DFT results

We ran r2SCAN+rVV10 on KBiS$_{2}$ [R$\bar{3}$m] and found that its average volume per atom is 26.8 A^3/atom. As measured, KBiS2 (R-3m) has a volume of 27.18 Å³/atom (293 K, diffraction).
We ran hybrid DFT (HSE06) on K$_{2}$TlPaTe$_{4}$ [I$\bar{4}$2m] and found that its calculated smallest direct gap is 1.36 eV.
When Mn$_{2}$F$_{5}$ [P$\bar{1}$] is calculated with r2SCAN+U, the average volume per atom is 13.3 A^3/atom.
We ran hybrid DFT (HSE06) on alpha-CsPbI$_{3}$ and found that its calculated energy gap is 1.76 eV.